Simulation summary

With PBEsol, we obtain for Zr3Lu (space group P-6m2) a c13 of 53.81 GPa, a c33 of 154.7 GPa, a c44 of 35.19 GPa, a Drude ħω_p (rms average over x, y and z) of 3.174 eV, an in-plane Drude plasma frequency of 3.433 eV and a ρ0λ averaged over transport directions of 17.44 10⁻¹⁶ Ω m².
Calculations on GeNb3C3Sn (space group R3m) with r2SCAN yield a ΔHf of 0.32 eV per atom.
Calculations on PbCuSr (space group P63/mmc) with LDA yield a ΔHf of -0.30 eV per atom.
With SOGGA, we obtain for Re2PbO6 (space group P-31m) a net magnetic moment μ of 0.21 μB/atom.
With r2SCAN+D3(BJ), we obtain for GaIn3Se4 (space group R3m) (uniaxial strain ε = -1.6% along [11-20]) a strain-induced change in total energy of 1.540 meV/atom and a tension-positive uniaxial stress of -1.104 GPa.
With MACE-MPA-0 (machine-learned potential), we obtain for CoTi2 (space group I4/mcm) a lowest zone-center optical phonon frequency (negative if imaginary) of 101.2 cm⁻¹.
With r2SCAN, we obtain for monoclinic wolframite-type WCuO4 (space group P2/c) (+3% biaxial strain in (010), no Poisson relaxation) (remark: not the ground state; without LO-TO splitting) an ω_max(Γ) of 898 cm⁻¹. As measured, unstrained WCuO4 (P-1) has a highest zone-centre phonon of 905.9 cm⁻¹ (single crystal, Raman scattering).
Calculations on PtMg2Si (space group P63/mmc) with LDA yield an electronic DOS in a window of about ±0.2 eV centered on the Fermi energy of 0.249 states/eV per atom.
With SevenNet-l3i5 (machine-learned potential), we obtain for InLi5O4 (space group P2/m) a lowest zone-center optical phonon frequency (negative if imaginary) of 121.4 cm⁻¹.
Calculations on MgGePAs (space group I212121) (in the MgSnPAs lattice) with HSE06 yield a theoretical band gap of 1.31 eV.
With r2SCAN, we obtain for ZnCu2SiS4 (space group Pmn21) a first-shell Cu bond distance (max.) of 2.305 angstrom.
With HSEsol, we obtain for InAl3P3Bi (space group P3m1) a lowest zone-center optical phonon frequency (negative if imaginary) of 39.66 cm⁻¹.